DFT results

Within PBEsol, ScInN2 (R-3m) (-1.5% uniaxial strain along [0001]) is found to have a mean electron effective mass of 0.68 electron masses.
diniobium pentoxide (Pmmn) (+0.75% biaxial strain parallel to (010)) was studied in r2SCAN, where its hole mass (harmonic mean over directions) equals 2.125 m_e, its energy relative to the unstrained cell equals 0.947 meV/atom and its mean in-plane stress, positive in tension equals 1.712 GPa.
Within LDA, LiPt$_{6}$Zn (P4/mmm) is found to have a density of states within about 0.2 eV of the Fermi level of 0.689 states/eV per atom.
InAlP$_{2}$ (R3m) (-2.4% uniaxial deformation along [11$\bar{2}$0]) was studied in GFN1-xTB (tight binding), where its volume equals 24 Å³ per atom.
Within r2SCAN, Ga$_{4}$Al$_{4}$P$_{3}$As$_{5}$ (Pm) is found to have a mean electron effective mass of 0.19 electron masses.
Within PBEsol, ScGa$_{2}$AlN$_{4}$ (P$\bar{4}$2m) is found to have an elastic constant C13 of 145.0 GPa, an elastic constant C33 of 228.9 GPa and an elastic constant C44 of 105.1 GPa.
Within MACE-MPA-0 (machine-learned potential), NbZrGe2O8 (I-4m2) is found to have a volume of 12 Å³ per atom.
HfTa$_{2}$C$_{2}$Si (P$\bar{3}$m1) (under 10 GPa pressure) was studied in r2SCAN, where its change in volume equals -4.086 %.
Within GFN1-xTB (tight binding), In2PAs (P-4m2) (-1% biaxial strain in the (001) plane) is found to have an energy relative to the unstrained cell of 1.070 meV/atom and a mean in-plane stress, positive in tension of -0.609 GPa.
MoCr2Sn6 (C222) was studied in PBE (remark: not the ground state), where its volume equals 21 Å³ per atom.
Within EAM (force field), WMo$_{2}$ (Fmmm) (-1.5% biaxial strain parallel to (001)) (remark: without LO-TO splitting) is found to have a highest zone-center phonon frequency of 256 cm⁻¹.
A sheet of TiSSe was studied in PBE, where its work function equals 5.5 eV.
LaPd$_{2}$In (P6$_{3}$/mmc) (under 8 GPa pressure) was studied in r2SCAN, where its volume equals 21 Å³ per atom. In the lab, LaPd2In (P63/mmc) at ambient pressure shows a volume of 21.84 Å³/atom (293 K, diffraction).
NiPd$_{3}$ (Pm$\bar{3}$m) was studied in LDA, where its elastic Debye temperature equals 348.2 K.
Within LDA, a nanosheet of Ti$_{2}$Cl$_{3}$Br$_{3}$ (remark: without LO-TO splitting) is found to have a highest zone-center phonon frequency of 367 cm⁻¹.
Within PET-OMAD-S (machine-learned potential), TaNbC$_{2}$ (Ama2) is found to have a shear modulus (Hill average) of 119.0 GPa, a Young's modulus (Hill average) of 310.5 GPa, a highest zone-centre vibration of the computed cell of 655.8 cm⁻¹ and an energy relative to the P-6m2 order with 25% unlike pairs of 0.318 meV/atom.